Simulation summary

- ordered Mg<sub>0.5</sub>Cd<sub>0.5</sub>Se (Amm2, #38): r²SCAN median energy of optical transitions 6.041 eV
- Cu<sub>2</sub>GeSe<sub>3</sub> (Cc, #9), -0.5% uniaxial strain along [100]: HSE06 calculated minimum vertical band gap 0.448 eV; vs measured: unstrained Cu2GeSe3 (Cc): band gap = 0.81 eV (300 K, optical absorption edge)